| compound | space group | system | functional | remark | enthalpy of formation [eV/atom] | experiment |
|---|---|---|---|---|---|---|
| monoclinic Sc<sub>2</sub>In<sub>4</sub>O<sub>9</sub> | Cm | - | DFT-PBE | doubtful: it includes the strain energy of another functional's geometry | -2.15 | - |
| tetragonal ordered Ba<sub>1.5</sub>Sr<sub>0.5</sub>AlNbO<sub>6</sub> | I4mm | - | rSCAN | doubtful: it includes the strain energy of another functional's geometry | -3.24 | - |
| orthorhombic MgHgZnTe<sub>3</sub> | Imm2 | - | DFT-PBE | doubtful: it includes the strain energy of another functional's geometry | -0.49 | - |
| tetragonal SbVO<sub>4</sub> | P4/nbm | - | DFT-PBEsol | - | -1.91 | - |
| rhombohedral bismuth telluride | R-3m | - | r²SCAN+D3(BJ) | doubtful: it includes the strain energy of another functional's geometry | -0.25 | formation enthalpy -77.4 kJ/mol (298 K) |
| GeBiSbTe4 | R3m | sheet, 1 layer | rev-vdW-DF2 | - | -0.09 | - |
| monoclinic In<sub>6</sub>Se<sub>5</sub>S | Cm | two-dimensional structure, 1L | PBE+D3(BJ) | - | -0.44 | - |
| ordered Hf<sub>0.75</sub>Zr<sub>0.25</sub>SnTe<sub>4</sub> | - | two-dimensional structure | DFT (r2SCAN) | doubtful: it includes the strain energy of another functional's geometry | -0.50 | - |
| Na2PbO2 | P212121 | - | DFT-PBEsol | - | -1.27 | - |
| Pb4TeSSe2 | I4/mmm | - | PET-OMat-S (machine-learned potential) | - | -0.50 | - |
| orthorhombic Ni<sub>2</sub>InSb | Pmn2<sub>1</sub> | - | DFT-PBEsol | doubtful: it includes the strain energy of another functional's geometry | -0.18 | - |
| monoclinic BiSbSTe<sub>2</sub> | C2/m | - | PBE+D3 | - | -0.29 | - |
| monoclinic yttrium tantalate | P2<sub>1</sub>/c | - | DFT-PBE | - | -3.27 | YTaO4 (M' monoclinic, P2/c): formation enthalpy -2067 kJ/mol (powder, 298 K, oxide melt solution calorimetry with literature oxide enthalpies) |
| monoclinic W<sub>2</sub>MoS<sub>3</sub>Se<sub>3</sub> | Cm | - | SevenNet-0+D3(BJ) (machine-learned potential) | - | -0.85 | - |
| α-gallium oxide | R-3c | - | r²SCAN+rVV10 | doubtful: it includes the strain energy of another functional's geometry | -2.17 | Ga2O3 (monoclinic, C2/m): formation enthalpy -1089.1 kJ/mol, or -2.2576 eV/atom (298 K) |
| monoclinic ordered In<sub>0.5</sub>Ga<sub>0.5</sub>Se | Pm | two-dimensional structure, 1L | PET-OMat-S+D3(BJ) (machine-learned potential) | - | -0.44 | - |
| cubic CoCu<sub>3</sub> | Pm-3m | - | DFT-PBE | - | 0.19 | - |
| orthorhombic ordered Si<sub>1.5</sub>Ge<sub>0.5</sub>C | Imm2 | - | PET-OMAD-S (machine-learned potential) | - | 0.07 | - |
| cubic PaSO | F-43m | - | DFT-PBEsol | - | -2.15 | - |
| orthorhombic Cu<sub>3</sub>Sn | Pmmn | - | MACE-MPA-0 (machine-learned potential) | - | 0.00 | formation enthalpy -32.8 kJ/mol (orthorhombic Cu3Ti type) |
| monoclinic ScBi<sub>2</sub>SbTe<sub>6</sub> | Cm | - | PBE+D3(BJ) | - | -0.44 | - |
| orthorhombic BaSrZrO<sub>4</sub> | Cmcm | - | DFT (r2SCAN) | - | -3.42 | - |
| monoclinic SnPtS<sub>4</sub> | C2/m | two-dimensional structure, 1L | DFT (LDA) | doubtful: it includes the strain energy of another functional's geometry | -0.50 | - |
| orthorhombic PtNiGeSi | Pmn2<sub>1</sub> | - | DFT (r2SCAN) | doubtful: it includes the strain energy of another functional's geometry | -0.45 | - |